First-principles data

Q: What does PBEsol give for Y3Sc3RuBi2 [P31m]?
A: The DOS within ~0.4 eV of EF is 0.946 states/eV per atom.

Q: What does r2SCAN give for neutral V_As in IrAsTe [#198] (48-atom supercell)?
A: The avg. 1NN radial relaxation around the defect (+ outward, − inward) is 0.003 Å and the displacement d_max of the most displaced host atom is 0.301 Å.

Task: estimate the PBEsol result for a Ca₅Zn₄Ga(101) slab [#123] (10.6 Å thick layer).
Answer: specific surface energy 0.92 J m-2

Q: What does Stillinger-Weber (force field) give for CdSe [P42/mnm]?
A: The cell volume per atom is 30.1 Å³ per atom.
In experiments on CdSe (P63mc), the volume is 28.05 Å³/atom (diffraction).

Q: What does vdW-DF3-opt1 give for a (101̄0)-cut slab of SrMgAg₂Ga₂ (~12 Å thick)?
A: The workfunction is 4.36 eV.

Q: What does TASK give for an In₂Al₃P₂As₃(100) slab [#44] (8.1 Å thick layer)?
A: The EA is 3.53 eV.

Q: What does PBEsol give for neutral Ga_Nb in Nb₂Zn₃Ga [#166] (24-atom supercell)?
A: The DOS within ~0.4 eV of EF is 0.473 states/eV per atom.

Task: estimate the HSE06 result for the (100) surface of Ba2CuN2 [I4/mmm] (6.0 Å film).
Answer: workfunction 2.64 eV

Q: What does r2SCAN give for a VNbO₄(001) slab [#88] (10.1 Å thick layer)?
A: The maximum site-projected spin moment is 1.618 μB.

Task: estimate the rev-vdW-DF2 result for ZrW₂MoSe₃S₅ [#6].
Answer: optical reflectance for 589 nm light 37.47 %, refractive index at a wavelength of 589 nm 4.020, refractive index at a wavelength of 193 nm 1.816 and extinction coefficient at 193 nm 2.211

Task: estimate the r²SCAN+rVV10 result for Bi_Pb in SrPb₂Te₃ [#12] (substituted fraction x = 1/10) (remark: doubtful).
Answer: substitutional energy 1.37 eV

Q: What does EAM (force field) give for a D022 MoNi₃(100) slab [#139] (7.1 Å thick layer)?
A: The specific surface energy is 1.83 J m-2.

Task: estimate the r2SCAN result for the (110) surface of TaNb2Al [P4/mmm] (4.8 Å film).
Answer: computed band gap Eg 0.00 eV

Q: What does HISS give for InAlO₃ [#161]?
A: The computed Eg^dir is 5.255 eV.

Task: estimate the r2SCAN result for neutral Hᵢ in CaMgSb₂ [#59] (pure-element reservoirs, 32-atom supercell) (remark: doubtful: the cells may differ in a second way, such as a distortion that only some of them made, so their differences needn't come from the stated change).
Answer: formation enthalpy 0.69 eV

Task: estimate the HISS result for MgHg2STe2 [P1].
Answer: GH 16.94 GPa, Hill Young's modulus EH 45.41 GPa, Poisson's ratio (Hill) 0.341, longitudinal sound speed in the polycrystalline material 3.304 km s⁻¹, polycrystalline shear wave velocity 1.624 km s⁻¹ and θD from elastic constants 173.3 K